Compound; Space group; Case; Theory; Remark; Result; lab value
orthorhombic Rb2PdS2; Cmc2_1, orthorhombic; -; PBEsol; -; "crystallographic density Dx 4.282 g/cm3; average nearest-neighbor distance 2.731 Å; lattice constant a 3.643 Å; lattice parameter b 11.96 Å; c-axis length 12.16 Å; mean first-shell distance ⟨R⟩ for the Rb site 3.399 Å"; -
tetragonal Lu2GeTe; I-42d, tetragonal; -; r2SCAN; -; "crystallographic density Dx 6.442 g/cm3; average nearest-neighbor distance 2.778 Å; lattice constant a 6.551 Å; c-axis length 13.22 Å; ⟨dNN⟩ (Lu site, 4-fold coordination) 2.853 Å"; -
AlSc6InN8; C2/m; -; r2SCAN; -; "crystallographic density Dx 4.822 g/cm3; average nearest-neighbor distance 2.181 Å; lattice constant a 10.01 Å; lattice parameter b 4.496 Å; c-axis length 8.961 Å; conventional unit cell angle β 116.6 deg"; -
rhombohedral Ag2Zn3Tl3; R32, rhombohedral; -; r2SCAN; -; "crystallographic density Dx 10.21 g/cm3; average nearest-neighbor distance 2.780 Å; lattice constant a 7.832 Å; c-axis length 9.417 Å; ⟨dNN⟩ (Tl site, 14-fold coordination) 3.236 Å"; -
rhombohedral Mn6NO; R-3, rhombohedral; -; r2SCAN; "not the ground state; doubtful"; "crystallographic density Dx 7.867 g/cm3; average nearest-neighbor distance 1.858 Å; lattice constant a 4.535 Å; c-axis length 12.79 Å; ⟨dNN⟩ (Mn site, 2-fold coordination) 1.873 Å"; -
SrF2; P4/nmm; -; HSE06; -; "crystallographic density Dx 4.536 g/cm3; average nearest-neighbor distance 2.434 Å; lattice constant a 3.830 Å; c-axis length 6.269 Å; ⟨dNN⟩ (Sr site, 9-fold coordination) 2.611 Å"; SrF2 (CaF2 type, Fm-3m): density = 4.18 g/cm³
rhombohedral MgMn2C; R3m, rhombohedral; -; r2SCAN; -; "crystallographic density Dx 4.836 g/cm3; average nearest-neighbor distance 2.206 Å; lattice constant a 2.930 Å; c-axis length 20.25 Å; ⟨dNN⟩ (Mn site, 3-fold coordination) 1.984 Å"; -
CoPd2Ni9; I4/mmm; I4/mmm order with 56% unlike pairs; r2SCAN; -; "crystallographic density Dx 9.693 g/cm3; average nearest-neighbor distance 2.489 Å; lattice constant a 5.073 Å; c-axis length 21.30 Å"; -
tetragonal ordered Sc2Rh4ZnAl0.5Ga0.5; I4/mmm, tetragonal; -; r2SCAN; -; "crystallographic density Dx 8.602 g/cm3; average nearest-neighbor distance 2.668 Å; lattice constant a 6.183 Å; c-axis length 12.43 Å; ⟨dNN⟩ (Al site, 14-fold coordination) 2.848 Å"; -
rhombohedral Ti5CN4; R-3m, rhombohedral; -; r2SCAN; -; "crystallographic density Dx 5.288 g/cm3; average nearest-neighbor distance 2.121 Å; lattice constant a 3.010 Å; c-axis length 36.91 Å; ⟨dNN⟩ (Ti site, 6-fold coordination) 2.129 Å"; -
InS; P-3m1; -; HSE06+D3; -; "crystallographic density Dx 4.535 g/cm3; average nearest-neighbor distance 2.517 Å; lattice constant a 3.879 Å; c-axis length 8.255 Å; mean first-shell distance ⟨R⟩ for the In site 2.517 Å"; InS (Pnnm): density = 5.18 g/cm³
tetragonal ScTa2Sn4; I4/mmm, tetragonal; -; r2SCAN; -; "crystallographic density Dx 9.630 g/cm3; average nearest-neighbor distance 2.957 Å; lattice constant a 7.228 Å; c-axis length 5.821 Å; ⟨dNN⟩ (Sn site, 9-fold coordination) 2.995 Å"; -
orthorhombic Ga4NP2As; Pmm2, orthorhombic; -; r2SCAN; -; "crystallographic density Dx 4.886 g/cm3; average nearest-neighbor distance 2.177 Å; lattice constant a 3.727 Å; lattice parameter b 7.525 Å; c-axis length 5.208 Å; mean first-shell distance ⟨R⟩ for the Ga site 2.234 Å"; -
CrSBr; Pmmn; -; rev-vdW-DF2; -; "crystallographic density Dx 4.115 g/cm3; average nearest-neighbor distance 2.422 Å; lattice constant a 3.521 Å; lattice parameter b 4.707 Å; c-axis length 7.985 Å; ⟨dNN⟩ (Br site, 2-fold coordination) 2.507 Å"; density = 4.148 g/cm³ (single crystal, 100 K, X-ray density, single-crystal X-ray diffraction), a = 3.507, b = 4.748, c = 7.934 Å (orthorhombic FeOCl-type, 160 K, Pmnm setting, neutron powder diffraction, on the paper's own axes)
Zr2S3Se; Pm; -; r2SCAN+D3(BJ); -; "crystallographic density Dx 4.216 g/cm3; average nearest-neighbor distance 2.579 Å; lattice constant a 5.948 Å; lattice parameter b 3.698 Å; c-axis length 6.403 Å; conventional unit cell angle β 90.14 deg"; -
monoclinic ordered ZrS0.5Se1.5; Cm, monoclinic; -; r2SCAN+D3(BJ); -; "crystallographic density Dx 6.217 g/cm3; average nearest-neighbor distance 2.594 Å; lattice constant a 8.137 Å; lattice parameter b 6.240 Å; c-axis length 6.250 Å; conventional unit cell angle β 130.5 deg"; -
tetragonal Zr8C4N; P-4m2, tetragonal; -; r2SCAN; -; "crystallographic density Dx 6.385 g/cm3; average nearest-neighbor distance 2.287 Å; lattice constant a 4.645 Å; c-axis length 9.543 Å; ⟨dNN⟩ (N site, 6-fold coordination) 2.360 Å"; -
tetragonal Ti4Ag3Au5; I4mm, tetragonal; ordered I4mm structure with 40% unlike-atom pairs; r2SCAN; -; "crystallographic density Dx 12.02 g/cm3; average nearest-neighbor distance 2.795 Å; lattice constant a 4.321 Å; c-axis length 22.20 Å"; -
cubic HfNb3Co8Al4; Pm-3m, cubic; -; PBEsol; -; "crystallographic density Dx 8.351 g/cm3; average nearest-neighbor distance 2.537 Å; lattice constant a 5.907 Å; ⟨dNN⟩ (Hf site, 8-fold coordination) 2.599 Å"; -
Ta4P5; I4/m; -; r2SCAN; -; "crystallographic density Dx 9.559 g/cm3; average nearest-neighbor distance 2.491 Å; lattice constant a 7.848 Å; c-axis length 4.956 Å; mean first-shell distance ⟨R⟩ for the P site 2.522 Å"; -
orthorhombic Cs2SrTe2; Ibam, orthorhombic; -; HSE06; -; "crystallographic density Dx 3.693 g/cm3; average nearest-neighbor distance 3.452 Å; lattice constant a 8.932 Å; lattice parameter b 15.14 Å; c-axis length 8.095 Å; ⟨dNN⟩ (Sr site, 4-fold coordination) 3.210 Å"; -
trigonal Cu2GaScO4; P-3m1, trigonal; -; PBEsol; -; "crystallographic density Dx 5.383 g/cm3; average nearest-neighbor distance 1.884 Å; lattice constant a 3.092 Å; c-axis length 11.39 Å; ⟨dNN⟩ (Sc site, 6-fold coordination) 2.079 Å"; -
monoclinic Sr2HfH8; C2/m, monoclinic; -; r2SCAN; -; "crystallographic density Dx 4.293 g/cm3; average nearest-neighbor distance 2.030 Å; lattice constant a 10.38 Å; lattice parameter b 7.290 Å; c-axis length 3.778 Å; conventional unit cell angle β 101.7 deg"; -
orthorhombic TiTaNi2Al4; Pmm2, orthorhombic; -; r2SCAN; -; "crystallographic density Dx 6.602 g/cm3; average nearest-neighbor distance 2.531 Å; lattice constant a 2.940 Å; lattice parameter b 4.321 Å; c-axis length 8.992 Å; ⟨dNN⟩ (Ta site, 12-fold coordination) 2.820 Å"; -
Cu3Fe2Co; Pm; -; PBEsol; -; "crystallographic density Dx 8.967 g/cm3; average nearest-neighbor distance 2.426 Å; lattice constant a 2.436 Å; lattice parameter b 4.109 Å; c-axis length 6.733 Å; conventional unit cell angle β 96.90 deg"; -
monoclinic ordered In0.6Ga0.4As0.4Sb0.6; Cm, monoclinic; -; r2SCAN; -; "crystallographic density Dx 5.549 g/cm3; average nearest-neighbor distance 2.606 Å; lattice constant a 14.54 Å; lattice parameter b 4.384 Å; c-axis length 10.78 Å; conventional unit cell angle β 119.5 deg"; -
rhombohedral scandium orthoaluminate; R-3c, rhombohedral; -; HSE06; -; "crystallographic density Dx 4.229 g/cm3; average nearest-neighbor distance 1.911 Å; lattice constant a 5.118 Å; c-axis length 12.46 Å; ⟨dNN⟩ (Sc site, 12-fold coordination) 2.581 Å"; ScAlO3 (perovskite, Pnma): density = 4.28 g/cm³
orthorhombic BNH5I; Cmc2_1, orthorhombic; -; HSE06+D3; -; "crystallographic density Dx 2.546 g/cm3; average nearest-neighbor distance 1.247 Å; lattice constant a 7.216 Å; lattice parameter b 6.565 Å; c-axis length 8.634 Å; mean first-shell distance ⟨R⟩ for the I site 2.292 Å"; -
rhombohedral SnNS3; R-3, rhombohedral; -; r2SCAN+rVV10; -; "crystallographic density Dx 3.771 g/cm3; average nearest-neighbor distance 1.893 Å; lattice constant a 5.629 Å; c-axis length 22.04 Å; ⟨dNN⟩ (N site, 4-fold coordination) 2.155 Å"; -
triclinic ordered ScHf0.5Zr1.5Al3; P1, triclinic; -; r2SCAN; -; "crystallographic density Dx 5.093 g/cm3; average nearest-neighbor distance 2.966 Å; lattice constant a 7.953 Å; lattice parameter b 7.954 Å; c-axis length 8.573 Å"; -
tetragonal Ti3Zn; I4/mmm, tetragonal; -; r2SCAN; -; "crystallographic density Dx 5.392 g/cm3; average nearest-neighbor distance 2.777 Å; lattice constant a 3.927 Å; c-axis length 8.348 Å; ⟨dNN⟩ (Zn site, 12-fold coordination) 2.836 Å"; -
rhombohedral Ca2OsBiO6; R-3, rhombohedral; -; r2SCAN; -; "crystallographic density Dx 6.899 g/cm3; average nearest-neighbor distance 2.085 Å; lattice constant a 5.883 Å; c-axis length 13.86 Å; ⟨dNN⟩ (Ca site, 9-fold coordination) 2.709 Å"; -